Crystal; Space group; measured; Theory; Result
rhombohedral PtP2S6; R3; -; r2SCAN+rVV10; "mean Bader basin volume (Pt) 16.2 Å³; mean Bader basin volume (P) 11.1 Å³; mean Bader basin volume (S) 24.6 Å³"
tetragonal Cu2YTlF8; I422; -; r2SCAN+U; "energy above hull 38 meV/atom; density 5.51 g/cm³; formation energy with spin-orbit coupling -2.723 eV/atom"
monoclinic InYGeS4; P21; -; r2SCAN+rVV10; computed least direct gap 1.68 eV
Zn2MnWO6; P21/c; -; HSE06; computed band gap 2.63 eV
trigonal TaMg2Ac3O9; P-3m1; -; r2SCAN; "mean Bader charge (Mg) 1.75 e; mean Bader charge (Ac) 2.27 e; mean Bader charge (Ta) 2.97 e; mean Bader charge (O) -1.48 e"
double perovskite barium holmium niobate; -; -; r2SCAN; distance to the next valence band 0.00 eV
monoclinic CoAg2Cl6; P21/c; -; r2SCAN+U; formation energy -0.67 eV per atom
La2HfPd9; P4/mmm; -; r2SCAN; "nearest neighbours (Hf–Pd) 2.79 Å; nearest neighbours (Pd–Pd) 2.79 Å; nearest neighbours (La–Pd) 2.92 Å"
triclinic CoMgO3; P-1; -; r2SCAN+U shifted to the HSE06 gap; "refractive index at 589 nm (at 62° from c) 2.50; refractive index at 589 nm (at 30° from c) 2.77; refractive index at 589 nm (at 24° from a) 2.84"
tetragonal ZnPt5Ni4; P4/mmm; -; r2SCAN; "log moment slope with log volume 0.98; hydrostatic bulk modulus 223 GPa"
monoclinic Sc6As3P2Te; C2/m; -; r2SCAN; "field gradient Vzz (P) -0.34 ×10²¹ V/m²; field gradient's asymmetry (P) 0.39; field gradient Vzz (Te) 1.54 ×10²¹ V/m²; field gradient's asymmetry (Te) 0.29"
triclinic Hg2CdO6S; P-1; -; r2SCAN; "elastic constant (C11) 180 GPa; elastic constant (C12) 70.0 GPa; elastic constant (C13) 41.9 GPa; elastic constant (C22) 97.7 GPa; elastic constant (C23) 36.3 GPa; elastic constant (C33) 69.8 GPa"
rhombohedral NpCd2CaO6; R3; -; r2SCAN; "electron mass (in the ab plane) 5.3 m_e; electron mass (along c) 42 m_e"
hexagonal InFe3Ge2; P6/mmm; -; r2SCAN; "nearest neighbours (Fe–Ge) 2.49 Å; nearest neighbours (Fe–In) 2.60 Å"
hexagonal AuBaP; P63/mmc; -; r2SCAN+rVV10; "absorption of a small sphere in water (400 to 700 nm) 13 μm²/μm³; absorption of a small sphere in water (700 to 1350 nm) 3.0 μm²/μm³"
tetragonal Zn2IrMn; P4/mmm; -; r2SCAN; volume 13.8 Å³ per atom
Tl3Mg2PaTe6; C2/m; -; r2SCAN+rVV10; "mean Bader basin volume (Tl) 31.7 Å³; mean Bader basin volume (Mg) 7.0 Å³; mean Bader basin volume (Pa) 22.1 Å³; mean Bader basin volume (Te) 42.9 Å³"
C11H13F3O7; P21; -; r2SCAN+SOC; "valence spin splitting 0.00 meV; conduction spin splitting 0.00 meV"
KNaCd2Br6; R3; -; r2SCAN; r2SCAN gap without the coupling 2.52 eV
tetragonal Ga3Ir4Y2Ge; P-4m2; -; r2SCAN; "permittivity at 633 nm (ε1) -1.3; permittivity at 633 nm (ε2) 21"
SrMgGe; Pnma; -; r2SCAN; "quadrupole coupling size (Mg) 3.72 MHz; highest NQR line (Mg) 1.11 MHz; field gradient Vzz (Ge) 5.77 ×10²¹ V/m²; field gradient's asymmetry (Ge) 0.33; quadrupole coupling size (Ge) 27.4 MHz; highest NQR line (Ge) 4.52 MHz"
tetragonal TiCaAs; P4/nmm; -; r2SCAN; states at the Fermi level 0.13 per eV per atom
rhombohedral indium(II) telluride; R-3m; InTe (I4/mcm): Debye temperature = 169 K (single crystal, calorimetric, T^3 term of the specific heat); r2SCAN+rVV10; "bulk over shear modulus 1.73; longitudinal sound speed 2.69 km/s; transverse sound speed 1.54 km/s; mean sound speed 1.71 km/s; Debye temperature 154 K; minimum lattice thermal conductivity 0.30 W/(m K)"
tetragonal Mn2CrNb3; P4/mmm; -; r2SCAN; "quadrupole coupling size (Mn) 5.03 MHz; highest NQR line (Mn) 1.51 MHz"